Simulation summary

hexagonal WC(11-20) with a fcc Au(111) overlayer was studied in r²SCAN+rVV10, where its work of separation equals 3.08 J/m², its shortest distance across equals 2.14 Å and its contact potential equals 0.461 eV.

cubic C(100) with a tetragonal HfO2(001) overlayer, lattice match 4 was studied in r²SCAN+rVV10, where its shortest distance across equals 1.25 Å and its interface dipole equals -0.460 eV.

Within r²SCAN+rVV10, cubic GaAs(110) with a cubic NaCl(100) overlayer, lattice match 2 is found to have a work of separation of 0.278 J/m², a shortest distance across of 2.67 Å and an interface dipole of -1.26 eV.

Within r²SCAN+rVV10, TiO2(100) (P42/mnm) with a hexagonal Sc2O2S(0001) overlayer is found to have a work of separation of 0.991 J/m², a shortest distance across of 1.85 Å and an interface dipole of -1.24 eV.

Cmc21 MoP2(010) on Pnma Ca2SiO4(110) was studied in r²SCAN+rVV10, where its shortest distance across equals 2.95 Å and its interface dipole equals 1.86 eV.

Within r²SCAN+rVV10 with HSE06 band edges, a rhombohedral Ba3Nb2O8(0001)/hexagonal MoSe2(0001) junction is found to have a valence offset (film less substrate) of -0.314 eV and a conduction offset (film less substrate) of 4.47 eV.

Within r²SCAN, the (110) surface of Sr2Nb2O7 (space group Fd-3m) is found to have a surface energy of 1.22 J/m2.

Within r²SCAN+rVV10 with HSE06 band edges, LaOCl on HfS2 (remark: this method failed a lab check: barrier for holes) is found to have a hole barrier from the lower sheet into the upper of 1.16 eV.

an antifluorite K2S(111)/loellingite FeAs2(010) junction was studied in r²SCAN+rVV10 with HSE06 band edges, where its valence offset (film less substrate) equals 0.365 eV and its conduction offset (film less substrate) equals 2.40 eV.

α-BaCu2S2(100) with a tetragonal MnIr(112) overlayer was studied in r²SCAN+rVV10 (remark: this method failed a lab check: work of separation), where its work of separation equals 2.69 J/m².

Measurements on PrOs2Si2 (I4/mmm) find a volume of 17.20 Å³/atom (diffraction). Within r²SCAN, PrOs2Si2 (space group I4/mmm) is found to have a volume of 17.6 Å³/atom.

the NbS2/1L α-In2Se3 (octahedral In down) contact was studied in r²SCAN+rVV10 with HSE06 band edges (remark: this method failed a lab check: a barrier's change between two contacts, against spectra), where its electron barrier equals 0.742 eV and its hole barrier equals 0.796 eV.

the TiN(100)/1L WSSe (Se side down) contact was studied in r²SCAN+rVV10, where its unrelaxed work of separation equals 0.554 J/m², its spacing equals 3.14 Å, its work function of the contact equals 2.86 eV and its change of vacuum level on adding the sheet equals 1.44 eV.

rhombohedral KNdS2(0001) with a fcc Ni(111) overlayer was studied in r²SCAN+rVV10 (remark: this method failed a lab check: work of separation), where its work of separation equals 0.352 J/m².

Within r²SCAN+rVV10, tetragonal ZrSiS(001) with a fcc Pt(100) overlayer is found to have a work of separation of 2.20 J/m², a shortest distance across of 2.22 Å and a contact potential of 0.946 eV.

Within r²SCAN+rVV10, cubic Rb2Te(111) with a face-centered cubic Ag(111) overlayer (remark: this method failed a lab check: work of separation) is found to have a work of separation of 0.412 J/m².